DFT results

With r2SCAN+rVV10, we obtain for the neutral point defect Ni_Ag in CoNi2AgAl4 intermetallic (P4/mmm) (32-atom supercell) (remark: doubtful) a total magnetization of the cell of 5.256 Bohr magnetons.
Calculations on a freestanding sheet of USeO5 (P21/m) (2-layer) with rVV10 yield an energy of cleavage of 0.5 J m⁻².
With r2SCAN+D3(BJ), we obtain for Hf2TaS4Se2 (Cm) a ΔH_f of -1.4 eV per atom.
Calculations on ScSbSeTe2 (C2/m) with rVV10 yield a bulk modulus B of 31 GPa.
Calculations on WRhNi2 intermetallic (P4/mmm) with DFT-r2SCAN yield a volume of 13 A^3/atom.
Calculations on SnSiO4 (I41md) with mBJ yield an electron effective mass of 0.35 mₑ.
Calculations on CoNi3 intermetallic (P4/mmm) with PET-OMat-S (machine-learned potential) yield a ΔH_f of 0.0 eV per atom.
Calculations on the neutral point defect Rh_Nb in niobium rhodium cobalt antimonide (Nb8RhCo2Sb4) (I-42m) (pure-element reservoirs, 30-atom supercell) with DFT-HSE06 (remark: doubtful: it includes the strain energy of another functional's geometry) yield a formation enthalpy of 0.0 eV.
With DFT-PBEsol, we obtain for Ag substituting for Mn (5-fold site) in Mn3N2 (I4/mmm) (1 in 24) a lattice parameter a of 2.848 Å, a cell parameter along the c axis of 11.55 Å, a ⟨d⟩ from the doped site to its 5 NNs of 2.346 Å and a relative variation of the volume per atom of 2.142 %.
Calculations on the neutral point defect V_Ta (next to 1 Ta and 7 W) in Ta3W13 intermetallic (Amm2) (32-atom supercell) with DFT-HSE06 yield a mean density of states in a window of roughly ±0.4 eV centred on E_F of 0.402 states/eV per atom.
Calculations on the (100) facet of hafnium cobalt silicide (HfCoSi) (I4/mmm) (film 3.7 angstroms in thickness) with DFT-PBEsol yield a surface energy σ of 2.6 J m⁻².
With DFT-HSE06, we obtain for a neutral Cu vacancy (site 1 of 2) in InCu3O2 (Ibam) (36-atom cell) a mean density of states in a window of roughly ±0.4 eV centred on E_F of 0.097 states/eV per atom.
With DFT-HSE06, we obtain for the (100) facet of sodium iron fluoride (NaFeF3) (Pnma) (film 8.5 angstroms in thickness) an electron affinity of 2.1 eV.
Calculations on the point defect As_S (site 2 of 3) in Ge8S3Se5 (Pm) (site fraction 1/6) with rVV10 yield a substitution energy E_sub of 1.5 eV.
With DFT-PBEsol, we obtain for the point defect Pb_Ga (site 2 of 2) in AlGaB2N4 (P3m1) (25% Pb substitution) (remark: doubtful) a total magnetization of the cell of 0.248 Bohr magnetons and a max. atomic spin moment m_s of 0.059 Bohr magnetons.
Calculations on wolframite-type TaGaO4 with CAM-B3LYP yield a calculated maximum gap around the Fermi energy of 8.328 eV and a calculated HOMO-LUMO energy gap ΔE_HL of 8.328 eV. As measured, it has a band gap of 4.61 eV (powder, diffuse reflectance).
Calculations on a neutral In vacancy (next to 2 As and 2 N) in In2Al2NAs3 (Amm2) (32-atom cell, from the pure elements) with PET-OMAD-S (machine-learned potential) yield a formation enthalpy of 1.8 eV.
Calculations on the (11-20) surface of AuCoO2 (R-3m) (12.9 Å film) with r2SCAN+rVV10 yield a surface energy σ of 1.7 J m⁻².
Calculations on barium strontium hafnium oxide (BaSrHf2O6) (Pm) with DFT-HSE06 yield an average distance from Ba to its 5 nearest neighbors of 2.619 Å and an average distance from Sr to its 5 nearest neighbors of 2.552 Å.
With DFT-r2SCAN, we obtain for Ru2AgCu3 intermetallic (Amm2) a bulk modulus B of 187 GPa.
With DFT (LDA), we obtain for Fe6AlGaSi4 (P6/mmm) a c13 of 101.7 GPa, a c33 of 343.0 GPa, a c44 of 99.32 GPa, a maximum phonon frequency at Γ (simulation cell) of 495.2 1/cm, a max. atomic spin moment m_s of 1.380 Bohr magnetons and a magneto-crystalline anisotropy energy per atom (positive values indicate an easy axis) of 0.123 meV per atom.
With DFT (LDA), we obtain for the (100) surface of Zr4NiGa (I422) (6.7 Å film) a work function of 3.5 eV.
With DFT-r2SCAN, we obtain for the neutral point defect Al_i in gallium aluminum arsenide (Ga2Al5As7) (Imm2) (28-atom supercell) a largest displacement of a host atom of 1.786 Å.
Calculations on Mn3Ba2As2O2 (100) (I4/mmm) (film 5.9 angstroms in thickness) with DFT-r2SCAN (remark: not the ground state) yield a surface energy σ of 1.1 J m⁻².
Calculations on a vanadium substitutional on Ga in GaTi2C MAX phase (12.5% V substitution) with DFT-r2SCAN yield a mean density of states in a window of roughly ±0.4 eV centred on E_F of 0.450 states/eV per atom, a near-E_F spin polarization of 5.22 %, a total magnetization of the cell of 2.998 Bohr magnetons and a max. atomic spin moment m_s of 2.271 Bohr magnetons.
Calculations on Mn2Li4Br7Cl (Imm2) (middle one of the dopant pairs) with HSEsol yield a calculated maximum gap around the Fermi energy of 4.330 eV, a calculated HOMO-LUMO energy gap ΔE_HL of 4.330 eV, a total magnetization of the cell of 20 Bohr magnetons and a max. atomic spin moment m_s of 4.652 Bohr magnetons.
With MS0, we obtain for Y2Ag2S2TeSe (P1) a hole eff. mass (directional harmonic avg.) of 0.464 mₑ.
With DFT-r2SCAN, we obtain for Al4As3P (Pm-3m) a theoretical density of 4.281 g/cc, a mean nearest-neighbor separation of 2.603 Å, a lattice parameter a of 5.206 Å, an average distance from As to its 6 nearest neighbors of 2.603 Å and an average distance from P to its 6 nearest neighbors of 2.603 Å.
With r2SCAN-L, we obtain for manganese cobalt oxide (Mn2CoO6) (P-31m) a magnetic moment of 0.8 μ_B/atom.
Calculations on ScSr2O3Cl (100) (P4/nmm) (film 10.2 angstroms in thickness) with vdW-DF2 yield an ionization potential (IP) of 4.4 eV.
Calculations on La2YIn3Se6 (C2/m) with DFT-HSE06 yield an average distance from Se to its 6 nearest neighbors of 3.151 Å.
Calculations on the neutral point defect Al_Ru (site 2 of 3) in Ta2Ru5Al3 intermetallic (P-1) (30-atom supercell) with SG4 yield a mean density of states in a window of roughly ±0.4 eV centred on E_F of 0.332 states/eV per atom.